## Fe(SeO3)F in P21/c
r²SCAN+U results
ΔE_f: -1.53 eV per atom

## aluminate sodalite Ca4Al6O12S
DFT-r2SCAN results
density ρ: 2.47 g/cm^3
E_hull (compound itself excluded from the hull): 11 meV atom⁻¹
cohesive energy (E_coh): 6.15 eV per atom

## LuYO2(O2) in Cm, element: O, site: O3
BSE on r²SCAN results
BSE depth of the lowest-energy O K-edge XAS peak below the CBM: 4.5 eV
linear dichroism in O K-edge XAS: 16.26 Mb

## Pd4As3Se5 in R3
DFT-r2SCAN results
magnetic moment per atom: 0.00 μB per atom

## Fe5Al4Si in R-3m
revTPSS results
ΔE_f: -0.38 eV per atom

## Pb2OSe in P4/nmm
DFT-r2SCAN results
ΔE_f: -0.88 eV per atom

## ordered Mg0.75Zn0.25S in Pmn21, temperature: 900, bands: hse06, carriers: electrons, doping: 19
phonons at Γ and the response to a field (r²SCAN+rVV10) results
static permittivity entered in the AMSET transport calculation: 6.8
effective polar optical phonon energy ħω_po: 50 meV

## MgGeO3 ilmenite
optB86b-vdW results
ΔE_f: -2.31 eV per atom
experiment: MgGeO3 (phase not stated): formation enthalpy = -1208.3 kJ/mol (298 K)

## Pd5CuP in P4/mmm
Meep, on r²SCAN results
wire-grid extinction ratio (ER) at λ = 248 nm: 18.0 dB
TM transmittance of the wire-grid polarizer at 248 nm: 42 %

## Mg2ZrSn in P4/nmm
r²SCAN, from the optical spectrum results
Drude plasma energy ħω_p: 3.99 eV

## Cu3MgV4O14 in P1, (01-1) facet
r²SCAN+U results
surface energy γ: 0.57 J m⁻²

## LaMn2Ni3 in P6/mmm, (30-31) facet
DFT-r2SCAN results
surface energy γ: 1.61 J m⁻²

## α-Ga2O3
DFT-r2SCAN results
magnetic moment per atom: 0.00 μB per atom

## Ca5B3N6 in Im-3m
G₀W₀@r²SCAN results
G0W0/r2SCAN relative band narrowing at E_F: -25 %
occupied quasiparticle bandwidth from one-shot GW on r2SCAN: 1.45 eV
quasiparticle renormalization factor Z at E_F from G₀W₀ on top of r²SCAN: 0.617

## Ti3AlC4 in Pm-3m
DFT-r2SCAN results
width of the photon-energy interval showing hyperbolic behaviour: 0.00 eV
chroma: 3
L* colour parameter: 74
a* value: 3
yellowness (b*): 0.0
minimum ħω_p over polarizations: 4.69 eV

## V2BC in Cmcm
DFT-r2SCAN results
volume per atom: 9.1 A^3/atom

## Fe5GaAl2 in P4/mmm
DFT-r2SCAN results
density ρ: 6.65 g/cm^3
E_hull (compound itself excluded from the hull): 90 meV atom⁻¹
cohesive energy (E_coh): 4.28 eV per atom
density of states at the Fermi level: 0.55 per eV per atom

## SrNiSi in P-6m2
DFT-r2SCAN results
density ρ: 4.49 g/cm^3
E_hull (compound itself excluded from the hull): 130 meV atom⁻¹
cohesive energy (E_coh): 4.12 eV per atom
density of states at the Fermi level: 1.00 per eV per atom

## Dy3GaTe2 in Immm
DFT-r2SCAN results
bulk modulus B: 62 GPa

## Zn3In2Se6 in R3
DFT-HSE06 results
calculated bandgap: 1.87 eV

## orthorhombic ZnSnN2 in Pna21
phonons at Γ and the response to a field (r²SCAN) results
static permittivity entered in the AMSET transport calculation: 12.6
effective polar optical phonon energy ħω_po: 73 meV

## delafossite PdCrO2
DFT-r2SCAN results
average 400–700 nm optical absorption per particle volume for a small spherical nanoparticle in water: 17.1 μm² per μm³

## marcasite-type RuN2
DFT-r2SCAN results
volume per atom: 9.0 A^3/atom

## BaSr2(PO4)2 in R3m
DFT-r2SCAN results
magnetic moment per atom: 0.00 μB per atom

## Mg2Ga2Se4S in P-3m1
vdW-DF3-opt2 results
magnetic moment per atom: 0.00 μB per atom

## antifluorite Mg2Ge
DFT-r2SCAN results
ΔE_f: -0.35 eV per atom
experiment: formation enthalpy = -115 kJ/mol

## Na2Ti6O13 in C2/m, start: r²SCAN
GW (G₀W₀@r²SCAN) results
calculated bandgap: 4.96 eV
experiment: band gap = 3.5 eV (powder)

## sphalerite ZnTe, temperature: 300
Boltzmann equation in r²SCAN+rVV10 results
average κ_lat (r2SCAN+vdW, 300 K): 20.6 W/mK
lattice thermal conductivity along the least conductive direction at 300 K (BTE, r2SCAN): 20.56 W/mK
κ_ph anisotropy ratio (max/min, 300 K, r2SCAN-BTE): 1.00
mean ratio of phonon line width to phonon frequency at 300 K (DFT-BTE, r2SCAN): 1.07 %
fractional contribution of intermode tunnelling to κ_ph at T = 300 K from the phonon Boltzmann equation in r2SCAN: 0.71 %
experiment: thermal conductivity = 13.21 W/(m K) (295 K, photopyroelectric diffusivity and effusivity)

## layered α-LiAlO2, temperature: 300, carriers: electrons, doping: 19
DFT-r2SCAN results
electron mobility μ_e at 300 K along the second-highest-mobility axis (AMSET): 145 cm²/Vs
fraction of electron scattering due to polar phonons in the pure crystal at 300 K: 83 %
intrinsic electron–polar-phonon scattering rate at 300 K: 21.4 per ps
electron drift mobility μ computed using AMSET at a carrier density of 10¹⁹ cm⁻³ and 300 K: 81 cm²/Vs
electron conductivity σ_n at 300 K (10¹⁹ electrons/cm³, AMSET): 130 S/cm
maximum n-type power factor along the best axis at 300 K (AMSET): 5.1 μW/(cm K²)

## Ruddlesden-Popper Ba2SnO4
DFT-r2SCAN results
largest eigenvalue of κ_lat (r2SCAN, phonon BTE, T = 300 K): 6.64 W/mK

## V6O11 in P-1
Meep, on r²SCAN+rVV10 results
wire-grid extinction ratio (ER) at λ = 193 nm: 42.8 dB
TM transmittance of the wire-grid polarizer at 193 nm: 28 %

## spinel MgRh2O4
HSE06, with r²SCAN's spin-orbit correction results
calculated absorber energy bandgap (E_g) in the photodiode: 3.11 eV